rhombohedral indium(III) oxide (0001), 7.4 Å film; revPBE; ionization energy 6.8 eV; vs lab value: In2O3 (Ia-3): ionisation energy 8.15 eV
Li$_3$TlTe$_3$ (Pm$\bar{3}$m); DFT-PBEsol; lattice constant a 5.929 Å; density 4.845 g/cm³; mean distance to the nearest neighbour 2.964 Å; mean distance from Te to its 6 nearest neighbours 2.964 Å
LaNbO4 (I41/a); DFT-HSE06; calculated widest gap near the Fermi level 5.722 eV; calculated gap between filled and empty levels 5.722 eV; vs lab value: LaNbO4 (monoclinic fergusonite, C2/c): band gap 4.35 eV (powder, UV-vis diffuse reflectance)
PrScAgZn (P4mm), (110) surface, 4.7 Å film; SevenNet-0 (machine-learned potential); surface energy 0.8 J/m2
cadmium oxide (F$\bar{4}$3m); DFT-PBEsol; volume 16 Å³/atom; vs lab value: CdO (Fm-3m): volume 12.95 Å³/atom (diffraction)
3R-indium monoselenide; optB88-vdW; calculated smallest direct gap 0.321 eV; vs lab value: smallest direct gap 1.35 eV (rhombohedral)
Co$_3$NiSi$_2$ (010) (P2$_1$/m), 7.3 Å film; r2SCAN+rVV10 (remark: doubtful: it includes the strain energy of another functional's geometry); surface energy 2.9 J/m2
ZnCdO$_2$ (110) (P4/mmm), 9.2 Å film; DFT-PBE; surface energy 0.4 J/m2
L10 NiPt (110), 11.5 Å film; DFT (LDA); work function 5.5 eV
Cd$_3$MgS$_2$Se$_2$ (Cmm2), Al atom occupying a Mg lattice site, 1 in 4; DFT-r2SCAN; lattice constant a 8.414 Å; lattice constant b 8.461 Å; lattice constant c 5.958 Å; mean distance from the doped site to its 4 nearest neighbours 2.360 Å; change in volume per atom 0.295 %
B2 nickel monoaluminide (110) (Pm$\bar{3}$m), 10.1 Å film; RPBE (remark: doubtful: it includes the strain energy of another functional's geometry); surface energy 1.4 J/m2
YInN$_2$ (Imm2), Cd atom occupying an Y lattice site (site 3 of 4), 1 in 8; HSEsol (remark: doubtful); net spin moment of the cell 1 μB